First-principles data

Within DFT (PBE), titanium(III) nitride (P63/mmc, hexagonal) (lattice fixed to that of ZrN) is found to have a calculated energy gap of 0.00 eV. In the lab, unstrained TiN (rock-salt (B1), Fm-3m) shows a band gap of 0 eV (a metal, no gap).

Within HSE06 hybrid DFT, an isolated sheet of hafnium(IV) sulfide is found to have a calculated energy gap of 2.01 eV.

ordered Hf0.6Zr0.4N (R-3m, rhombohedral) (at 12 GPa) was studied in r2SCAN meta-GGA, where its calculated energy gap equals 0.00 eV.

Within DFT (PBEsol), stannite copper cadmium tin sulphide is found to have a calculated energy gap of 0.00 eV. In experiments on it, the band gap is 1.38 eV.

zinc-blende SiGe (F-43m) (+3.38% shear strain between [110] and [001]) was studied in DFT (PBE), where its calculated energy gap equals 0.36 eV. When Si0.5Ge0.5 (alloy, amorphous) is measured, the optical gap is 1.45 eV (film, hydrogenated a-Si,Ge:H, about 50 at.% Ge, glow discharge, Tauc plot).

Within DFT (PBE), an isolated sheet of GeSSe (remark: doubtful: so small a gap may close between the k-points) is found to have a calculated energy gap of 0.06 eV.

Within HSE06 hybrid DFT, SiC (R-3m) is found to have a calculated energy gap of 1.24 eV. When SiC (4H, P63mc) is measured, the band gap is 3.3 eV.

Within r²SCAN+D4, ordered In0.25Al0.75As (R3m, rhombohedral) is found to have a calculated energy gap of 1.30 eV.

Within r²SCAN+rVV10, α-dibismuth triselenide (+3% biaxial strain parallel to (0001), zero out-of-plane strain) is found to have a calculated energy gap of 0.37 eV. When unstrained Bi2Se3 (quintuple-layer structure, R-3m) is measured, the band gap is 0.3 eV (ARPES).

Y3Sc4N7 (C2/m, monoclinic) was studied in mBJ, where its calculated energy gap equals 1.01 eV.

4H-stannic sulfide (P63mc, hexagonal) was studied in DFT-LDA, where its calculated energy gap equals 0.86 eV. Measurements on SnS2 (P63mc) find a band gap of 2.22 eV (4-layer polytype, optical absorption).

ordered Al0.5In0.5N (P-4m2, tetragonal) was studied in DFT (PBEsol), where its calculated energy gap equals 1.11 eV. In the lab, Al0.5In0.5N (alloy, wurtzite, P63mc) shows an optical gap of 2.56 eV (film, sputtered on sapphire, degenerate n-type 10^20-10^21 cm-3, Burstein-Moss shifted).

HfZrSnO6 (P3m1, trigonal) (at 5 GPa) was studied in HSE06@PBE, where its calculated energy gap equals 4.09 eV.

Ge2SiN4 (Pm, monoclinic) was studied in HSE06@PBE, where its calculated energy gap equals 4.39 eV.

Within B3LYP, tausonite (strontium titanium trioxide) (under uniaxial strain of -0.5% in the [001] direction) is found to have a calculated energy gap of 3.58 eV. When unstrained SrTiO3 (cubic perovskite, Pm-3m) is measured, the band gap is 3.25 eV.

tungsten monocarbide (P63mc, hexagonal) (+1% (0001) biaxial strain) was studied in TPSS, where its calculated energy gap equals 0.00 eV. Measurements on unstrained WC (P-6m2) find a band gap of 0 eV (a metal, no gap).

Within DFT (PBE), TiNb3Co4 (P4/mmm) is found to have a calculated energy gap of 0.00 eV.

Within HSE06+SOC, CdF2 (Fm-3m) (on the lattice of HgF2) is found to have a calculated energy gap of 4.64 eV. In experiments on unstrained CdF2 (cubic fluorite, Fm-3m), the band gap is 8.0 eV.

Within PBE0@PBE, Ga6P3As2Sb (Cm, monoclinic) (+1% (010) biaxial strain) is found to have a calculated energy gap of 1.54 eV.

Within HSE03, ScCu3Ga2O6 (C2/m, monoclinic) is found to have a calculated energy gap of 2.64 eV.

Within LAK, InGaAsSb (Pmm2, orthorhombic) (+3% (001) biaxial strain) is found to have a calculated energy gap of 0.00 eV.

An isolated sheet of ordered W0.75Mo0.25S2 (uniaxial ΔL/L0 = +1% along the in-plane direction orthogonal to a shortest lattice vector) was studied in DFT (PBEsol), where its calculated energy gap equals 1.81 eV.

TiSn3S7Se (P3m1, trigonal) (-4.5% strain along [11-20], no Poisson relaxation) was studied in HSE06 hybrid DFT, where its calculated energy gap equals 0.30 eV.

Within GLLB-SC, Ga2AlAs3 (Imm2, orthorhombic) (-2% (001) biaxial strain) is found to have a calculated energy gap of 1.82 eV.

Ba2TiSnO6 (Pmm2, orthorhombic) was studied in r²SCANh, where its calculated energy gap equals 3.19 eV.

Within r2SCAN meta-GGA, Ti2TaNbN4 (R3m, rhombohedral) is found to have a calculated energy gap of 0.00 eV.

Within HSE06@PBE, PbB2SiO6 (R-3, rhombohedral) is found to have a calculated energy gap of 5.90 eV.

Within HSE06@PBE, RbLiTa2O6 (R32, rhombohedral) (lattice fixed to that of KLiTa2O6) is found to have a calculated energy gap of 4.27 eV.

Within DFT (PBEsol), BaPbAsBr (Pmm2, orthorhombic) (lattice fixed to that of BaPbAsI) is found to have a calculated energy gap of 0.16 eV.

NbMoReWS8 (Pmm2) (+2% biaxial strain in the (010) plane, other dimensions held) was studied in GFN1-xTB (tight binding) (remark: doubtful: it relaxed to a cell whose proportions differ from the given one's by over 8%), where its calculated energy gap equals 0.00 eV.

gallium sesquioxide (Pna21, orthorhombic) (lattice fixed to that of Al2O3) was studied in r2SCAN meta-GGA, where its calculated energy gap equals 4.27 eV. As measured, unstrained Ga2O3 (κ, Pna21) has a band gap of 4.9 eV.

Within PBE+D3(BJ), ordered LiCl0.5I0.5 (P4mm, tetragonal) is found to have a calculated energy gap of 4.67 eV.